Calculated properties

When Sr2PbTiO6 (P4mm) (+0.5% uniaxial strain along [100]) is calculated with DFT-PBE, the hole effective mass mh* harmonically averaged over directions is 1.548 m_e. When C15 ZrV2 (Fd-3m, #227) (+2.4% (001) biaxial strain, out-of-plane dimension fixed) is calculated with MACE-MPA-0 (machine-learned potential), the energy difference ΔE with respect to the unstrained lattice is 13.36 meV per atom and the direction-averaged in-plane stress σip (positive for tension) is 5.023 GPa. We ran DFT-PBE on Cs2InBiF6 (Fm-3m) and found that its conduction-band effective mass is 0.37 m_e. We ran DFT (LDA) on B2 TiRu (Pm-3m) and found that its electronic density of states near the Fermi level (within about 0.2 eV) is 0.260 states/eV per atom and its ⟨vF⟩ is 7.523 10⁵ m/s. We ran PBE+D3(BJ) on In4Se3S (P3m1, #156) (P3m1 ordering, 0% unlike pairs) and found that its density is 5.328 g/cc, its mean distance to the closest neighbouring atom is 2.627 angstrom, its unit cell dimension a is 3.993 angstrom and its unit cell dimension c is 32.87 angstrom. When SbTaP2I2 (P-6m2, #187) (P = 1 GPa) is calculated with DFT (LDA), the calculated band-gap energy is 0.00 eV. When MgZnTe2 (P3m1, #156) (ε_biax = +4.5% in the (11-20) plane) is calculated with CHGNet 0.3.0 (machine-learned potential), the energy difference ΔE with respect to the unstrained lattice is 16.48 meV per atom and the direction-averaged in-plane stress σip (positive for tension) is 1.922 GPa. When Ag is calculated with DFT-PBEsol, the Poisson's ratio (Hill) is 0.367, the aggregate compressional wave velocity VP is 3.923 km/s, the S-wave velocity of the polycrystalline material is 1.800 km/s and the θD from elastic constants is 236.7 K. When it is measured, the Poisson's ratio is 0.37 (fcc, annealed), the longitudinal speed of sound is 3700 m/s (298 K, approximate typical value), the transverse speed of sound is 1.61 km/s (isotropic) and the Debye temperature is 227 K (from the heat capacity). We ran revPBE+D3(BJ) on AuIn (P4/mmm) and found that its cell volume per atom is 19.9 Å³ per atom. When Ga3P2As (I-4m2, #119) is calculated with DFT-PBEsol, the ΔHf is -0.37 eV per atom. When KMoAl2F6 (Fm-3m, #225) (lattice fixed to that of KMoTl2F6) is calculated with DFT-PBE, the maximum local spin moment is 2.507 Bohr magnetons. When K2TlIn (F-43m, #216) is calculated with DFT-PBE, the ΔHf is -0.07 eV per atom. We ran GLLB-SC on SnGeO4 (P21/c, #14) (ε_biax = -0.5% in the (001) plane) and found that its calculated band-gap energy is 3.05 eV. When Pb3ZrTi2O9 (Pm, #6) (+1.6% (010) biaxial strain, out-of-plane dimension fixed) is calculated with PBE+U, the calculated band-gap energy is 2.46 eV. When Sn4S2SeTe (Pm, #6) is calculated with r2SCAN+rVV10, the hole effective mass mh* harmonically averaged over directions is 0.388 m_e. We ran DFT-PBEsol on CrGe2S3 (Immm, #71) (+2.4% [001] uniaxial strain) and found that its maximum distance from Ge to its first-shell neighbors is 2.758 angstrom and its mean lateral strain ε_lat is -0.792 %. We ran DFT (LDA) on AlSbSeTe2 (R3m, #160) and found that its polycrystalline shear modulus in the Voigt-Reuss-Hill approximation is 17.99 GPa, its VRH-averaged elastic modulus E is 46.74 GPa, its elastic stiffness c11 is 81.45 GPa, its elastic stiffness c12 is 36.27 GPa, its elastic stiffness c13 is 21.65 GPa and its elastic stiffness c33 is 46.44 GPa. When HfGeO4 (R-3m, #166) is calculated with MACE-MPA-0 (machine-learned potential), the frequency of the lowest Γ-point optical mode (negative values denote imaginary frequencies) is -83.73 cm^-1. We ran PET-OMAD-S+D3(BJ) (machine-learned potential) on LiSe (P63/mmc, #194) and found that its cell volume per atom is 17.4 Å³ per atom. When TaNb3O8 (Cmmm, #65) (ε = +1% along [001], all other strain components zero) is calculated with DFT-PBEsol, the mean distance to the closest neighbouring atom is 2.019 angstrom, the shortest bond length from Nb to its first coordination sphere is 2.010 angstrom and the maximum distance from Nb to its first-shell neighbors is 2.084 angstrom. When a two-dimensional crystal of ScSbSe2Te (biaxial in-plane strain ε = +1%) is calculated with DFT (LDA) (remark: doubtful), the ionisation energy is 4.94 eV. When RbBe2BO3F2 (R32, #155) (lattice fixed to that of CsBe2BO3F2) is calculated with DFT-PBE (remark: without LO-TO splitting), the highest-frequency Γ mode without LO–TO splitting is 1249 cm^-1. When SiNb3C2N2 (P-6m2, #187) is calculated with MACE-MPA-0 (machine-learned potential), the ΔHf is -0.36 eV per atom. We ran DFT-PBE on Pd2CuSn (P3m1, #156) and found that its ΔHf is 0.02 eV per atom.